Computed values

Q: What does PBE give for cubic CsGeI3 in Pm-3m?
A: The bulk modulus is 18 GPa.

Task: estimate the PBEsol result for orthorhombic BaSrZr2O6 in Pmm2, orthorhombic.
Answer: longest distance from O to its first shell of neighbours 2.135 Å

Q: What does PBEsol+D3(BJ) give for hexagonal WMoS4 in P-6m2, hexagonal?
A: The volume is 16.4 Å³ per atom.

Q: What does SevenNet-l3i5 (machine-learned potential) give for NiPdSi2 in P21/m?
A: The lowest optical phonon at the zone centre (negative if imaginary) is 93.52 cm⁻¹.

Q: What does PBE give for orthorhombic PbZrO3 in Amm2, orthorhombic (shear strain of +2.25% between the [001] and [010] directions)?
A: The energy relative to the unstrained cell is 0.625 meV/atom and the shear stress is 0.592 GPa.

Task: estimate the MACE-MPA-0 (machine-learned potential) result for SrTiNi2Bi2 in R3m (+1.6% biaxial strain in the (0001) plane).
Answer: volume 23.7 Å³ per atom

Task: estimate the LDA result for a 2D slab of SnTaVS6.
Answer: lattice constant a 6.034 Å, mean distance to the nearest neighbour 2.395 Å and height between the outermost atoms 2.811 Å

Q: What does PBEsol give for a sheet of AlSb (+0.75% uniaxial strain in its plane, at right angles to a shortest lattice vector)?
A: The mean distance to the nearest neighbour is 2.789 Å, the height between the outermost atoms is 5.935 Å, the shortest distance from Al to its first shell of neighbours is 2.768 Å, the longest distance from Al to its first shell of neighbours is 2.811 Å and the transverse strain in the plane is -0.963 %.

Q: What does WC give for B1 PbS?
A: The volume is 25.7 Å³ per atom.
Experiment gives it a volume of 25.98 Å³/atom (200 K, diffraction).

Q: What does MACE-MPA-0 (machine-learned potential) give for cubic KLaHfPbO6 in F-43m, cubic?
A: The volume is 14.7 Å³ per atom.

Q: What does HSE06 give for tetragonal TiO2 in P42/nmc, tetragonal (fixed HfO2 cell)?
A: The computed band gap is 3.21 eV.
In experiments on unstrained TiO2 (phase not stated), the band gap is 3.1 eV (298 K).

Q: What does LAK give for trigonal Al6N5Sb in P3m1, trigonal (remark: doubtful)?
A: The density of states within about 0.4 eV of the Fermi level is 0.090 states/eV per atom.

Q: What does PW91 give for orthorhombic RbGaOSe in Pmm2, orthorhombic (remark: doubtful: it includes the strain energy of another functional's geometry)?
A: The formation energy is -1.12 eV per atom.

Task: estimate the HSE06@PBE result for Mg2SnGeO6 in R3 (+2% uniaxial strain along [11-20]).
Answer: computed band gap 4.52 eV

Q: What does PBE give for monoclinic HfGeSiS6 in P2, monoclinic?
A: The density is 2.664 g/cm³, the mean distance to the nearest neighbour is 2.198 Å, the lattice constant a is 6.536 Å, the lattice constant b is 7.481 Å, the lattice constant c is 6.777 Å and the β of the conventional cell is 117.5 °.

Task: estimate the PET-MAD-S 1.6+D3(BJ) (machine-learned potential) result for cubic NaBaZrBiO6 in F-43m, cubic (under biaxial strain of -1.2% in the (001) plane).
Answer: volume 14.1 Å³ per atom